DFT results

Calculations on Ga2CoO4 [Imma, no. 74] with vdW-DF-cx yield a site-resolved spin magnetic moment of Co of 2.44 μB.
With hybrid DFT (HSE06), we obtain for monoclinic NbLaO4 a calculated band gap Eg of 5.9 eV. Experimentally, it has an optical gap of 4.35 eV (from a fit that allows for excitons, at an unstated temperature, by diffuse reflectance, on a powder).